{"compound": "TiReS4", "system": "two-dimensional structure, with -0.75% equibiaxial strain applied in the sheet plane", "method": "PBEsol", "vacuum work function [eV]": 5.8}
{"compound": "MnCo2", "space_group": "P-3m1", "system": "(0001) surface plane, d_slab = 5.9 Å", "method": "PBE", "remark": "doubtful", "vacuum work function [eV]": 4.8}
{"compound": "rock-salt TiC", "space_group": "Fm-3m", "system": "(001) surface, 12.9 Å film", "method": "r2SCAN", "vacuum work function [eV]": 4.6, "experimental value": "work function 3.8 eV ((001) face, experiment quoted from Oshima et al.)"}
{"compound": "Ti2C", "space_group": "R-3m", "system": "(11-20) surface plane, d_slab = 7.6 Å", "method": "PBE+rVV10L", "vacuum work function [eV]": 3.2}
{"compound": "HfTiB2", "space_group": "Pmn21", "system": "(100) surface plane, d_slab = 6.2 Å", "method": "PBE", "vacuum work function [eV]": 3.8}
{"compound": "Mo", "system": "(110) film, about 9 Å thick, with W for the outermost Mo", "method": "rSCAN", "vacuum work function [eV]": 5.0}
{"compound": "Ta2TeS3", "system": "two-dimensional structure", "method": "HSE06", "remark": "doubtful: this k-mesh is coarse for a metal", "vacuum work function [eV]": 5.5}
{"compound": "Ge5SiC2", "space_group": "P3m1", "system": "(11-20) surface plane, d_slab = 5.4 Å", "method": "PBEsol", "vacuum work function [eV]": 4.7}
{"compound": "Ti2BC", "space_group": "P21/m", "system": "(100) surface plane, d_slab = 8.7 Å", "method": "PBEsol", "vacuum work function [eV]": 3.2}
{"compound": "La3Mg", "system": "(111) film, about 9 Å thick, with Pt for the outermost La", "method": "PBEsol", "vacuum work function [eV]": 4.0}
{"compound": "PtAl", "space_group": "P4/mmm", "system": "(110) surface plane, d_slab = 18.1 Å", "method": "revPBE", "vacuum work function [eV]": 4.7}
{"compound": "C", "system": "two-dimensional structure", "method": "r2SCAN", "vacuum work function [eV]": 4.3}
{"compound": "NiB", "space_group": "Cmcm", "system": "(001) surface plane, d_slab = 7.4 Å", "method": "PBEsol", "vacuum work function [eV]": 5.3}
{"compound": "ZrN", "space_group": "P63/mmc", "system": "(10-10) surface plane, d_slab = 8.2 Å", "method": "LDA", "vacuum work function [eV]": 3.8, "experimental value": "ZrN (Fm-3m): work function 3.9 eV"}
{"compound": "alpha-WB", "space_group": "I41/amd", "system": "(110) surface plane, d_slab = 5.5 Å", "method": "r2SCAN", "vacuum work function [eV]": 4.7}
{"compound": "TaNbN2", "space_group": "Amm2", "system": "(100) surface plane, d_slab = 13.3 Å", "method": "SCAN", "vacuum work function [eV]": 4.5}